Calculated properties

Calculations on BeHg4Te5 (space group I-4) with HSE06 hybrid DFT yield an E$_f$ of -0.31 eV per atom.
With r2SCAN meta-GGA, we obtain for CuAgSr$_2$Se$_4$ (space group C2/m, monoclinic) a lowest zone-center optical phonon frequency (negative if imaginary) of 10.57 1/cm.
Calculations on Nb$_4$S$_3$Se$_5$ (space group P3m1, trigonal) with rVV10 yield an atomic volume of 22.0 A^3/atom.
With PBE0, we obtain for SnHgCuNaS$_4$ (space group I$\bar{4}$, tetragonal) (at the lattice parameters of AgCuHgSnS$_4$) a calculated lowest direct band-gap energy E$_{dir}$ of 2.053 eV.
Calculations on K2Ga2GeO6 (space group C2/m) (at 9 GPa) with HSE06 hybrid DFT (remark: without LO-TO splitting) yield a highest Γ-point phonon frequency of 660 1/cm.
Calculations on Au$_2$Ni$_4$MnMgN$_2$ (space group I4/mmm, tetragonal) (under biaxial strain of -3% in the (100) plane) with r2SCAN meta-GGA (remark: not the ground state) yield a c of 7.793 Å, a ρ of 10.74 g/cm3, an average nearest-neighbor distance ⟨d$_{NN}$⟩ of 2.054 Å, a shortest bond length from N to its first coordination sphere of 1.872 Å, a longest N bond length in the first coordination shell of 2.025 Å and a (100) out-of-plane strain of 2.914 %.
Calculations on LuGaAl2S6 (space group R3m) with r2SCAN meta-GGA yield an atomic volume of 21.6 A^3/atom.
As measured, unstrained BN (wurtzite, P63mc) has a = 2.55 Å (300 K) and a density of 3.49 g/cm³ (calculated from X-ray data). With r2SCAN meta-GGA, we obtain for w-BN (space group P63mc) (+1% biaxial strain in the (11-20) plane) an a of 2.564 Å, a c of 4.254 Å, a ρ of 3.422 g/cm3, an average nearest-neighbor distance ⟨d$_{NN}$⟩ of 1.566 Å, a shortest bond length from N to its first coordination sphere of 1.566 Å and a longest N bond length in the first coordination shell of 1.594 Å.
Calculations on CsKPdI4 (space group Pmmm) with WC (remark: doubtful: it includes the strain energy of another functional's geometry) yield an E$_f$ of -1.12 eV per atom.
With r2SCAN meta-GGA, we obtain for BaAsO3 (space group Fm-3m) an electron band mass of 0.25 m0.
With DFT-LDA, we obtain for digallium pentatelluride (space group I4/m, tetragonal) (remark: without LO-TO splitting) a highest Γ-point phonon frequency of 232 1/cm.
With HISS, we obtain for SnGe (space group P3m1, trigonal) (under biaxial strain of -0.75% in the (11$\bar{2}$0) plane) a calculated lowest direct band-gap energy E$_{dir}$ of 0.370 eV, an energy difference ΔE with respect to the unstrained lattice of 1.479 meV atom⁻¹ and an average in-plane stress (σ$_{xx}$ + σ$_{yy}$)/2 (tensile > 0) of -1.260 GPa.
With DFT-LDA, we obtain for Mo4Al3 (space group P6/mmm) (on the lattice of Nb4Al3) a calculated E$_{gap}$ of 0.00 eV.
Calculations on Sn$_2$SrBa$_3$S$_8$ (space group C2, monoclinic) with BEEF-vdW yield a mixing enthalpy with respect to Ama2 Sr$_2$SnS$_4$ and Ama2 Ba$_2$SnS$_4$ of -0.989 meV atom⁻¹.
Calculations on In$_2$ScYN$_4$ (space group C2/m, monoclinic) with GGA-PBEsol (remark: doubtful) yield a directional harmonic mean hole mass ⟨1/m$_h$*⟩⁻¹ of 0.599 m0.
With r2SCAN0, we obtain for CsSiS$_3$ (space group P$\bar{1}$, triclinic) (+1.5% uniaxial deformation along [100]) a calculated E$_{gap}$ of 4.21 eV.
Calculations on Cs2Ga2As2O (space group C2/m) (+6.75% shear strain between [100] and [010]) with PBEsol+D3 yield an energy difference ΔE with respect to the unstrained lattice of 8.040 meV atom⁻¹ and a shearing stress of 1.481 GPa.
With PET-MAD-S 1.6 (machine-learned potential), we obtain for GeSi$_9$C$_2$ (space group Pmm2, orthorhombic) (+0.8% uniaxial deformation along [100]) an atomic volume of 16.5 A^3/atom.
Calculations on InHf$_2$N (space group P6$_3$/mmc, hexagonal) with LDA (VWN) yield a DOS within ~0.2 eV of E$_F$ of 0.360 states/eV per atom.
With r2SCAN+rVV10, we obtain for L12 Pd$_3$Ti (space group Pm$\bar{3}$m, cubic) (under biaxial strain of +0.75% in the (111) plane) a calculated E$_{gap}$ of 0.00 eV.
As measured, unstrained Cu2O (Pn-3m) has a volume of 12.96 Å³/atom (diffraction). Calculations on cuprite (red copper oxide) (under biaxial strain of +1.5% in the (111) plane) with rigid-ion Morse (force field) yield an atomic volume of 13.1 A^3/atom.
Calculations on La5YSnSiC2 (space group Immm) with PET-MAD-S 1.6 (machine-learned potential) yield a B$_0$ of 70 GPa.
Calculations on Ga$_3$AuPt$_2$Mg$_3$ (space group P$\bar{6}$2m, hexagonal) with PET-MAD-S 1.6 (machine-learned potential) (remark: doubtful: it relaxed to a cell whose proportions differ from the given one's by over 8%) yield a C$_{44}$ of 39.81 GPa, a Poisson's ratio (Voigt–Reuss–Hill average) of 0.388, a polycrystalline longitudinal elastic wave velocity v$_l$ of 3.592 km s⁻¹, a transverse sound velocity v$_t$ of the polycrystalline aggregate of 1.535 km s⁻¹ and an elastic-constant Debye temperature T$_D$ of 199.2 K.
In experiments on Sc2Te3 (Fddd), the volume is 29.41 Å³/atom (298 K, diffraction). With r2SCAN+D3(BJ), we obtain for scandium sesquitelluride (space group R$\bar{3}$c, rhombohedral) an atomic volume of 29.9 A^3/atom.